[rev-vdW-DF2] alpha-CaF2: cell volume per atom = 13.6 Å³/atom [experiment: volume = 13.50 Å³/atom (100 K, diffraction)]
[MACE-MPA-0 (machine-learned potential)] InAlO3 in P63/mmc, +1% biaxial strain in the (0001) plane: cell volume per atom = 11.4 Å³/atom
[PET-MAD-S 1.6 (machine-learned potential)] PtSi in Fm-3m: cell volume per atom = 15.8 Å³/atom [experiment: PtSi (Pnma): volume = 14.79 Å³/atom (diffraction)]
[PET-OMat-S (machine-learned potential)] RuCo4Si10 in I4/mmm, -1% biaxial strain in the (001) plane: cell volume per atom = 13.2 Å³/atom
[GGA-PBEsol] Hf4Ni7Ge6 in Im-3m, +0.8% uniaxial strain along [001]: cell volume per atom = 14.1 Å³/atom
[LDA] InTe in P-6m2: cell volume per atom = 33.3 Å³/atom [experiment: InTe (Fm-3m): volume = 29.22 Å³/atom (diffraction)]
[GGA-PBEsol] YGa2 in P6/mmm: cell volume per atom = 20.2 Å³/atom [experiment: volume = 21.05 Å³/atom (diffraction)]
[SevenNet-0+D3(BJ) (machine-learned potential)] ordered In0.5Ga0.5Se in R3m, at 4 GPa: cell volume per atom = 24.6 Å³/atom
[SevenNet-0 (machine-learned potential)] monoclinic Ni3Se4, +1.5% biaxial strain in the (010) plane: cell volume per atom = 17.1 Å³/atom [experiment: unstrained Ni3Se4 (C2/m): volume = 16.79 Å³/atom (diffraction)]
[r²SCAN+SOC] CuSbSe2 in R-3m: cell volume per atom = 21.4 Å³/atom
[PET-OMat-S (machine-learned potential)] Ni4ZnO5 in Immm, -1.5% biaxial strain in the (001) plane: cell volume per atom = 9.4 Å³/atom
[PBE+D3(BJ)] MgSiN2 in P3m1, at 12 GPa: cell volume per atom = 10.1 Å³/atom
[r²SCAN] trigonal Te in P3121, -1% biaxial strain in the (0001) plane: cell volume per atom = 35.5 Å³/atom [experiment: unstrained Te (P3121): volume = 33.99 Å³/atom (diffraction)]
[r²SCAN] ordered Ga0.5In0.5As0.5Sb0.5 in P3m1, +0.75% biaxial strain in the (0001) plane: cell volume per atom = 29.1 Å³/atom
[RPBE] MgSiNSb in P3m1: cell volume per atom = 20.7 Å³/atom
[GGA-PBEsol] ordered Mg0.5Zn0.5 in Pm-3m, at 5 GPa: cell volume per atom = 16.0 Å³/atom
[GGA-PBEsol] pyrite-type RuS2 in Pa-3, +1.5% biaxial strain in the (001) plane: cell volume per atom = 14.8 Å³/atom [experiment: unstrained RuS2 (Pa-3): volume = 14.72 Å³/atom (diffraction)]
[PW91] GeHf3O8 in Pmmm: cell volume per atom = 12.2 Å³/atom
[LDA] SbSCl in Pnma: cell volume per atom = 22.9 Å³/atom
[PET-OMat-S (machine-learned potential)] Sb2CoFeO6 in R3: cell volume per atom = 12.3 Å³/atom
[GGA-PBE] ZnAl2O4 spinel, -0.8% biaxial strain in the (001) plane: cell volume per atom = 9.7 Å³/atom [experiment: unstrained ZnAl2O4 (Fd-3m): volume = 9.44 Å³/atom (diffraction)]
[AM05] cubic CsGeBr3 in Pm-3m: cell volume per atom = 33.9 Å³/atom
[GGA-PBEsol] CaCo2SnO6 in R32, at 6 GPa: cell volume per atom = 9.5 Å³/atom
[PET-OMat-S (machine-learned potential)] half-Heusler HfNiSn in F-43m: cell volume per atom = 18.9 Å³/atom [experiment: volume = 18.77 Å³/atom (diffraction)]
[GGA-PBE] ordered Ge0.75Sn0.25 in P-4m2: cell volume per atom = 26.9 Å³/atom
[PET-OMAD-S (machine-learned potential)] Al3As2Sb in I-4m2, +2% biaxial strain in the (001) plane: cell volume per atom = 25.3 Å³/atom
[PBE+U] Eu3STe2 in P-3m1: cell volume per atom = 33.3 Å³/atom
[MACE-MPA-0 (machine-learned potential)] Mg3S2Se in I-4m2: cell volume per atom = 24.6 Å³/atom
[r²SCAN] TaW in P2/m, +0.5% uniaxial strain along [100]: cell volume per atom = 16.8 Å³/atom
[r²SCAN] ordered In0.5Sc0.5N in Cm: cell volume per atom = 14.9 Å³/atom
[r²SCAN] ScP2S4I in P4/mmm, at 4.5 GPa: cell volume per atom = 22.8 Å³/atom
[GGA-PBEsol] HfTiV2O8 in Cmm2, -1% biaxial strain in the (010) plane: cell volume per atom = 10.3 Å³/atom